First-principles data

compound & space group & system & theory & remark & volume per atom [Å^3/atom] & lab value \\
\hline
Cd2HgTe3 & I-4m2 & - & Stillinger-Weber (force field) & - & 33.9 & - \\
Fe$_2$CuSb$_2$O$_8$ & P-1 & - & PBE+U & - & 13.1 & - \\
Hf$_3$SiO$_8$ & Immm & ordered, space group Imm2 & r2SCAN & - & 11.2 & - \\
AlTlPAs & Cc & - & PET-OMat-S (machine-learned potential) & - & 25.6 & - \\
MoSeTe & P6$_3$mc & -1.6% (0001) biaxial strain & PBE+D3(BJ) & - & 21.1 & - \\
AuAlSe2 & P3m1 & - & PBE & - & 27.0 & - \\
BaCaTi2O6 & P4/mmm, No. 123 & -2.4% equibiaxial strain in (110) & SevenNet-l3i5+D3(BJ) (machine-learned potential) & - & 11.8 & - \\
CuNb & R-3m & - & PBE & - & 15.5 & - \\
Al$_4$CuRh & Cmmm & under 10 GPa & SevenNet-0 (machine-learned potential) & - & 15.2 & - \\
ordered Hf$_{0.75}$Zr$_{0.25}$O$_2$ & Amm2 & -0.75% (010) biaxial strain & PBEsol & - & 10.8 & - \\
hexagonal-diamond Ge & P6$_3$/mmc & - & PBEsol & - & 22.8 & Ge (Fd-3m): volume 22.63 Å³/atom (diffraction) \\
SnGe & P2/c & - & TPSS & - & 23.4 & - \\
LiNaClBr & R3m & -3% biaxial strain in the (0001) plane & PET-OMat-S (machine-learned potential) & - & 21.1 & - \\
CdHgSTe & P2 & +1.5% biaxial strain in the (100) plane & PET-OMat-S (machine-learned potential) & - & 28.8 & - \\
ordered Ga$_{0.5}$Al$_{0.5}$Bi & Cm & - & MACE-MPA-0 (machine-learned potential) & - & 33.0 & - \\
TiN & - & - & r2SCAN & - & 9.5 & volume 9.49 Å³/atom (diffraction) \\
NiCo$_2$Si$_6$ & Immm & - & MACE-MPA-0 (machine-learned potential) & - & 13.1 & - \\
PbBaSi$_2$O$_6$ & Amm2 & - & PBE & doubtful: it relaxed to a cell whose proportions differ from the given one's by over 8% & 15.2 & PbBaSi2O6 (Cmcm): volume 15.51 Å³/atom (296 K, diffraction) \\
Cu$_2$AgCo & P2/m & - & PET-OMat-S (machine-learned potential) & - & 13.2 & - \\
GaIn$_2$SbAs$_2$ & P3m1 & - & PBEsol & - & 28.7 & - \\
Cs3BrI2 & C2/m & +1% biaxial strain in the (010) plane & SevenNet-l3i5+D3(BJ) (machine-learned potential) & - & 45.5 & - \\
W3ZrS8 & P-6m2 & - & GFN1-xTB (tight binding) & - & 18.1 & - \\
V$_2$CuSe$_4$ & Fd-3m & - & SevenNet-l3i5 (machine-learned potential) & - & 20.0 & - \\
BCT-ZnO & - & - & PBE & - & 12.9 & ZnO (P63mc): volume 11.90 Å³/atom (298 K, diffraction) \\
TaRuCoAl & P4mm & - & PBEsol & - & 13.6 & - \\
AuPt$_7$ & Fm-3m & - & GFN1-xTB (tight binding) & - & 17.3 & - \\
rock-salt ScSe & Fm-3m & +1.6% uniaxial strain along [111] & PBEsol & - & 19.7 & unstrained ScSe (Fm-3m): volume 20.09 Å³/atom (diffraction) \\
MoW$_2$O$_9$ & P4/mmm & - & r2SCAN & - & 13.8 & - \\
NaS & P-62m & under 6 GPa & PBE & - & 19.6 & NaS (R-3m) at ambient pressure: volume 26.23 Å³/atom (diffraction) \\
CuBiPCl & R3m & at 1 GPa & PET-OMAD-S+D3(BJ) (machine-learned potential) & - & 23.1 & - \\
Pd$_2$Co$_5$ & C2/m & - & PBEsol & - & 11.7 & - \\
2H delafossite InCuO$_2$ & - & +1% strain applied along the [0001] axis & AM05 & - & 13.7 & unstrained InCuO2 (R-3m): volume 13.60 Å³/atom (diffraction) \\